Simulation summary

| formula | symmetry | case | functional | remark | result | lab value |
|---|---|---|---|---|---|---|
| strontium copper oxide SrCuO$_2$ | - | film, in (100) orientation,, thickness: approx. 9 Å | GGA-PBEsol | - | a 3.917 angstrom; b lattice parameter 16.00 angstrom; mean nearest-neighbor separation 2.000 angstrom; geometric thickness (center to center of the outermost atoms) 7.410 angstrom | - |
| V3Pd5 | Cmmm | Nb substituting for V (next to 8 Pd and 4 V), 1 in 12 | r²SCAN | - | a 7.721 angstrom; b lattice parameter 7.843 angstrom; lattice parameter c 3.772 angstrom; avg. dopant–NN distance (12 neighbors) 2.742 angstrom; relative change in volume per atom 1.037 % | - |
| RbLiBr2 | P4/nmm | - | HSE | - | a 5.080 angstrom; lattice parameter c 9.764 angstrom; D$_{calc}$ 3.324 g/cm³; mean nearest-neighbor separation 2.777 angstrom; shortest interatomic distance d$_{min}$ 2.487 angstrom | - |
| Co-Pt-Ni compound Co$_4$PtNi$_{15}$ | P4/mmm | - | GGA-PBEsol | - | a 3.498 angstrom; lattice parameter c 17.44 angstrom | - |
| ordered In$_{0.6}$Ga$_{0.4}$P$_{0.8}$Sb$_{0.2}$ | Cm | - | HSE | - | a 21.46 angstrom; b lattice parameter 4.141 angstrom; lattice parameter c 5.865 angstrom; D$_{calc}$ 4.826 g/cm³; mean nearest-neighbor separation 2.466 angstrom; β angle of the conventional unit cell 105.7 degrees | - |
| Ti-Ta-Mn compound TiTaMn$_4$ | F$\bar{4}$3m | Mg-on-Mn substitution, 1 of 16 replaced | r²SCAN | doubtful: the cells may be in different spin or electronic states, so their differences needn't come from the stated change | a 6.974 angstrom; avg. dopant–NN distance (6 neighbors) 2.518 angstrom; relative change in volume per atom 6.211 % | - |
| Si$_8$CGe$_7$ | Pm | Sn-on-Si substitution (site 3 of 8), 1 of 16 replaced | r²SCAN | - | a 6.665 angstrom; b lattice parameter 3.852 angstrom; lattice parameter c 12.77 angstrom; avg. dopant–NN distance (4 neighbors) 2.516 angstrom; relative change in volume per atom 2.084 % | - |
| Zr-Fe compound Zr$_3$Fe | Cmcm | Mn-on-Fe substitution, 1 of 6 replaced | r²SCAN | - | a 3.252 angstrom; b lattice parameter 10.96 angstrom; lattice parameter c 8.964 angstrom; avg. dopant–NN distance (6 neighbors) 2.599 angstrom; relative change in volume per atom 0.151 % | - |
| Cr-Pt-Ga compound CrPt$_9$Ga$_2$ | P4/mmm | Cd-on-Ga substitution, 1 of 8 replaced | r²SCAN | - | a 3.919 angstrom; lattice parameter c 11.71 angstrom; avg. dopant–NN distance (12 neighbors) 2.822 angstrom; relative change in volume per atom 0.638 % | - |
| Sr2SnI6 | R-3m | - | r²SCAN+D3(BJ) | - | a 4.672 angstrom; lattice parameter c 63.24 angstrom | - |
| B$_3$P$_2$As | Pmm2 | Ge-on-B substitution (site 2 of 4), 1 of 12 replaced | r²SCAN | - | a 3.317 angstrom; b lattice parameter 10.01 angstrom; lattice parameter c 4.654 angstrom; avg. dopant–NN distance (4 neighbors) 2.268 angstrom; relative change in volume per atom 4.731 % | - |
| Sr-Rh-Zn compound Sr$_3$Rh$_4$Zn$_2$ | C2/m | - | r²SCAN | - | a 10.98 angstrom; b lattice parameter 4.343 angstrom; lattice parameter c 8.528 angstrom; D$_{calc}$ 6.687 g/cm³; mean nearest-neighbor separation 2.718 angstrom; β angle of the conventional unit cell 100.5 degrees | - |
| V-Nb-Ga compound V$_2$NbGa$_2$ | P4/mbm | - | r²SCAN | - | a 6.782 angstrom; lattice parameter c 3.237 angstrom; D$_{calc}$ 7.457 g/cm³; mean nearest-neighbor separation 2.505 angstrom; average distance from Nb to its 14 nearest neighbors 2.930 angstrom | - |
| Sr$_2$SnO$_4$ (strontium orthostannate) | Cmce | Ta-on-Sn substitution, 1 of 4 replaced | r²SCAN | - | a 5.734 angstrom; b lattice parameter 12.59 angstrom; lattice parameter c 5.868 angstrom; avg. dopant–NN distance (6 neighbors) 1.995 angstrom; relative change in volume per atom 1.798 % | - |
| Cu-Au-Sn compound CuAuSn | F$\bar{4}$3m | - | r²SCAN | - | a 6.103 angstrom; D$_{calc}$ 11.08 g/cm³; mean nearest-neighbor separation 2.643 angstrom; shortest interatomic distance d$_{min}$ 2.643 angstrom | - |
| PtTaSe$_2$Te$_2$ | P$\bar{3}$m1 | - | r²SCAN+rVV10 | - | a 3.711 angstrom; lattice parameter c 12.34 angstrom | - |
| MgCd2HgSe4 | Pmm2 | Cl substituting for Se (next to 2 Cd and 2 Hg), 1 in 16 | r²SCAN | - | a 4.338 angstrom; b lattice parameter 8.623 angstrom; lattice parameter c 6.154 angstrom; avg. dopant–NN distance (4 neighbors) 2.901 angstrom; relative change in volume per atom 1.448 % | - |
| Ba-Pd-Ag-Bi compound Ba$_2$PdAg$_3$Bi$_4$ | P$\bar{4}$m2 | Mg-on-Ag substitution (4-fold site), Mg doping level: 8.33% | r²SCAN | - | a 4.970 angstrom; lattice parameter c 11.68 angstrom; avg. dopant–NN distance (4 neighbors) 2.885 angstrom; relative change in volume per atom 0.303 % | - |
| Cu-Sn compound Cu$_2$Sn$_3$ | R$\bar{3}$c | - | r²SCAN | - | a 6.817 angstrom; lattice parameter c 15.67 angstrom; D$_{calc}$ 7.633 g/cm³; mean nearest-neighbor separation 2.557 angstrom; shortest interatomic distance d$_{min}$ 2.495 angstrom | - |
| Mg-Mn-Au compound MgMnAu$_2$ | P4/mmm | Zn-on-Mn substitution, 1 of 8 replaced | GGA-PBEsol | - | a 3.196 angstrom; lattice parameter c 6.445 angstrom; avg. dopant–NN distance (8 neighbors) 2.724 angstrom; relative change in volume per atom -0.253 % | - |
| GeGaSbSe | - | Al-on-Ge substitution in a sheet, 1 of 9 replaced | r²SCAN | - | a 3.934 angstrom; geometric thickness (center to center of the outermost atoms) 4.930 angstrom; avg. dopant–NN distance (4 neighbors) 2.610 angstrom; relative change in area per atom -1.341 % | - |
| MoTi$_4$C$_4$N | R$\bar{3}$m | O-on-N substitution, 1 of 4 replaced | r²SCAN | - | a 3.047 angstrom; lattice parameter c 37.44 angstrom; avg. dopant–NN distance (6 neighbors) 2.202 angstrom; relative change in volume per atom 0.178 % | - |
| scandium telluride Sc$_8$Te | P$\bar{6}$2m | - | r²SCAN | - | a 8.475 angstrom; lattice parameter c 3.539 angstrom | - |
| potassium silver bromide K$_2$AgBr$_5$ | I4mm | - | HSE | - | a 7.854 angstrom; lattice parameter c 8.806 angstrom; D$_{calc}$ 3.580 g/cm³; mean nearest-neighbor separation 2.827 angstrom; average distance from Ag to its 4 nearest neighbors 2.505 angstrom | - |
| MgCu2-type Fe$_2$Yb | - | - | r²SCAN | - | a 7.303 angstrom | a = 7.239 Å (MgCu2 type (C15)) |
| Y-Pd-Ga compound Y$_4$PdGa$_{12}$ | Im$\bar{3}$m | - | r²SCAN | - | a 8.581 angstrom | - |
| 3R β-CuCNS | - | - | r²SCAN | - | a 3.787 angstrom; lattice parameter c 16.38 angstrom | a = 3.857, c = 16.449 Å (3-layer polytype, powder X-ray diffraction) |
| ordered PbCdS$_{1.5}$Se$_{0.5}$ | R$\bar{3}$m | - | r²SCAN | - | a 4.062 angstrom; lattice parameter c 40.15 angstrom | - |
| Ni$_2$FeGeO$_6$ | R3 | - | r²SCAN | - | a 4.941 angstrom; lattice parameter c 13.51 angstrom | - |
| Sn3Ge3Si2 | Pm | Sb substituting for Sn (next to 3 Ge and 1 Sn), 1 in 12 | r²SCAN | - | a 7.329 angstrom; b lattice parameter 4.226 angstrom; lattice parameter c 7.299 angstrom; avg. dopant–NN distance (4 neighbors) 2.731 angstrom; relative change in volume per atom 0.760 % | - |
| BaZrO$_3$ (barium zirconate) | I4/mcm | C-on-O substitution (6-fold site), 1 of 24 replaced | r²SCAN | - | a 5.935 angstrom; lattice parameter c 8.545 angstrom; avg. dopant–NN distance (2 neighbors) 2.271 angstrom; relative change in volume per atom 1.233 % | - |
| CaRa$_2$SeO$_6$ | Fm$\bar{3}$m | - | r²SCAN | - | a 8.339 angstrom | - |